Simulation summary

Calculations on tetragonal NaLaTa2O7 (P4122) with hybrid DFT (HSE06) yield a calculated band gap of 3.4 eV. In the lab, In0.5Ga0.5N (alloy, wurtzite, P63mc) shows a band gap of 1.75 eV (film, 295 K, optical absorption). With HSEsol, we obtain for tetragonal ordered In0.5Ga0.5N (P-4m2) a calculated band gap of 1.2 eV. Calculations on orthorhombic RbCa23BiZr3O32 (Amm2) with r2SCAN0 yield a calculated band gap of 4.8 eV. Calculations on tetragonal BaTeSe2 (P-421m) with hybrid DFT (HSE06) yield a calculated band gap of 1.9 eV. Calculations on orthorhombic W4Ga (Fmmm) with DFT (r2SCAN) yield a calculated band gap of 0.0 eV. Calculations on cubic La8GaAl7O24 (Pm-3m) with r2SCANh yield a calculated band gap of 4.8 eV. Calculations on orthorhombic Sc2WO6 (Pbcn) with r2SCAN+U yield a calculated band gap of 3.4 eV. With hybrid DFT (HSE06), we obtain for triclinic Y7TiGeW7O32 (P1) a calculated band gap of 1.7 eV. With DD-RSH-CAM with spin-orbit coupling, we obtain for Ag3InF6 (R3) a calculated band gap of 5.1 eV. With hybrid DFT (HSE06), we obtain for monoclinic Bi15MoSb16Te48 (Cm) a calculated band gap of 0.6 eV. Calculations on ErSiBO5 (P21/c) with hybrid DFT (HSE06) (remark: 4f levels left out) yield a calculated band gap of 7.3 eV. With hybrid DFT (HSE06), we obtain for orthorhombic NaB3O5 (Pna21) a calculated band gap of 8.1 eV. Calculations on hexagonal TiWN2 (P-6m2) with DFT (r2SCAN) yield a calculated band gap of 0.0 eV. Calculations on orthorhombic La3Bi9O16(NO3)4 (Pmm2) with DD-RSH-CAM with spin-orbit coupling yield a calculated band gap of 3.5 eV. Calculations on TcB3O8 (P212121) with hybrid DFT (HSE06) yield a calculated band gap of 3.9 eV. Experimentally, NaSbS2 (monoclinic, C2/c) has a band gap of 1.73 eV (powder, 300 K, UV-Vis diffuse reflectance). Calculations on rhombohedral NaSbS2 (R-3) (start: r²SCAN) with GW (G0W0@r2SCAN) yield a calculated band gap of 3.0 eV. With hybrid DFT (HSE06), we obtain for tetragonal Li3AgIn4S8 (P-4) a calculated band gap of 2.7 eV. With DD-RSH-CAM with spin-orbit coupling, we obtain for trigonal Zn4GeTe5 (P3m1) a calculated band gap of 1.5 eV. With DFT (r2SCAN), we obtain for orthorhombic Gd3Ir (Pnma) a calculated band gap of 0.0 eV. With an optimally tuned hybrid, we obtain for H2SiCO (Cmc21) a calculated band gap of 8.0 eV. Calculations on orthorhombic Sn3O2F2 (Fdd2) with hybrid DFT (HSE06) yield a calculated band gap of 1.7 eV. With DFT (r2SCAN), we obtain for tetragonal Li17Mg18Ni4 (I4/mmm) a calculated band gap of 0.0 eV. With hybrid DFT (HSE06), we obtain for Al8Sb2Te9 (P21) a calculated band gap of 1.9 eV. Calculations on cubic Sr6Ca3Sn7Se16 (Pm-3n) with hybrid DFT (HSE06) yield a calculated band gap of 0.6 eV. With DFT (r2SCAN), we obtain for cubic Sc3Se3S (I4132) a calculated band gap of 0.0 eV. With hybrid DFT (HSE06), we obtain for orthorhombic Ca2CoFeO5 (Ima2) a calculated band gap of 2.4 eV. Calculations on Cs8Zr4Ti6Si6O35Te (P1) with hybrid DFT (HSE06) yield a calculated band gap of 3.7 eV. With r2SCAN+rVV10, we obtain for triclinic Ba9(AsO5)(AsO4)5 (P1) a calculated band gap of 4.4 eV. Calculations on tetragonal Bi2PdO4 (P4/ncc) with DFT (r2SCAN) yield a calculated band gap of 0.3 eV. Calculations on monoclinic Cs(H2S)(SeH) (P21/m) with hybrid DFT (HSE06) yield a calculated band gap of 3.9 eV. With hybrid DFT (HSE06), we obtain for Cs2UO4 (Cmmm) a calculated band gap of 3.8 eV. Calculations on rhombohedral YHfN (R-3m) with DFT (r2SCAN) yield a calculated band gap of 0.0 eV.